Calculated properties

WMoS4 (space group P-6m2) by LDA -> theoretical largest energy gap near the Fermi level 0.729 eV, theoretical gap between the highest occupied and lowest unoccupied levels 0.729 eV [measured: WMoS4 (alloy, P63/mmc): band gap = 1.4 eV (photoluminescence at ambient conditions)]